First-principles data

half-Heusler ZrCoSb in F-43m, cubic by DFT-PBEsol → unit-cell edge length a 6.022 Å [experimental value: a = 6.068 Å (MgAgAs type (half-Heusler))]
CeRh<sub>3</sub> in Pm-3m, cubic by B3LYP → unit-cell edge length a 4.083 Å [experimental value: a = 4.02 Å (Cu3Au type)]
bcc Na by RPBE → volume 39.4 A^3/atom [experimental value: volume 37.71 Å³/atom (5 K, diffraction)]
orthorhombic CaZrO3 in Pnma by RPBE → unit-cell edge length a 5.846 Å, lattice parameter b 8.143 Å, length of lattice vector c 5.668 Å [experimental value: a = 4.02 Å (perovskite, pseudocubic cell, on the paper's own axes)]
zinc-blende BeSe in F-43m by optB86b-vdW → unit-cell edge length a 5.166 Å [experimental value: a = 5.139 Å (sphalerite, 298 K)]
cubic BaF<sub>2</sub> by revPBE → K<sub>0</sub> 47 GPa [experimental value: bulk modulus 57.6 GPa]
TlAgSe<sub>2</sub> in P-31m, trigonal by r2SCAN+rVV10 → binding energy per atom relative to free atoms 2.66 eV atom⁻¹
Ba<sub>5</sub>In<sub>4</sub>Te<sub>4</sub>S<sub>7</sub> in Imm2, orthorhombic, geometry optimized at the r²SCAN+rVV10 level by HSE06 with spin-orbit coupling → calculated band gap 1.96 eV [experimental value: band gap 2.13 eV (optical absorption edge)]
orthoferrite SmFeO<sub>3</sub> in Pnma, orthorhombic, DFT+U geometry obtained with the r2SCAN functional by HLE17 (remark: 4f levels left out) → calculated band gap 1.85 eV [experimental value: optical gap 2.06 eV]
Ca<sub>4</sub>PrO(BO<sub>3</sub>)<sub>3</sub> in Cm, monoclinic, geometry optimized at the r²SCAN+rVV10 level by DFT (r2SCAN) (remark: of the electrons alone, at long wavelengths) → refractive index n 1.75, Δn 0.0328
PbFCl-type BiOBr by DFT (LDA) (remark: without LO-TO splitting) → highest Γ-point phonon frequency 461 1/cm
face-centered cubic Pt by LAK → isotropic shear modulus 71.9 GPa, effective isotropic Young modulus Y 193 GPa, Poisson coefficient ν in the isotropic approximation 0.345, C11 285 GPa, C12 169 GPa, C13 169 GPa [experimental value: shear modulus 61 GPa (polycrystal, 291 K, pure, cast), Young's modulus 170 GPa (fcc, 293 K), Poisson's ratio 0.38 (fcc), C11 347 GPa (cubic, single crystal, 298 K), C12 251 GPa (cubic, single crystal, 298 K)]
CdI2-type CoBr<sub>2</sub> by PBE+U → volume 29.8 A^3/atom
CoP3 in Im-3 by vdW-DF2 → K<sub>0</sub> 109 GPa [experimental value: bulk modulus 152 GPa (skutterudite)]
monazite-type SrSeO<sub>4</sub>, structure relaxed at the r²SCAN level by an optimally tuned hybrid with spin-orbit coupling → calculated band gap 7.61 eV
wurtzite-derived Zn<sub>2</sub>PN<sub>3</sub> by vdW-DF3-opt2 → unit-cell edge length a 9.339 Å, lattice parameter b 5.459 Å, length of lattice vector c 4.964 Å [experimental value: a = 9.418, b = 5.44, c = 4.948 Å (powder X-ray diffraction, on the paper's own axes)]